Computed values

r2SCAN run on CuH (P63mc) finished: mean atomic volume = 7.9 Å³/atom [observed: volume = 8.36 Å³/atom (diffraction)]
r2SCAN run on BaRhSn (C2/m) finished: elastic constant C46 = 5.7 GPa
r2SCAN shifted to the HSE06 gap run on LiSH (Ama2) finished: direct optical absorption onset E_onset at 1 μm⁻¹ = 4.85 eV, computed absorption onset energy minus bandgap = 0.19 eV, direct optical absorption onset E_onset at 10 μm⁻¹ = 6.54 eV, direct contribution to the absorption coefficient at 589 nm = 0.00 per μm, ideal solar cell efficiency η (thickness L = 0.5 μm, direct absorption) = 0.0 %
r2SCAN run on Ir2Sc3 (P-3m1) finished: real part of the relative permittivity at 633 nm = 13, imaginary part of the dielectric function at 633 nm = 21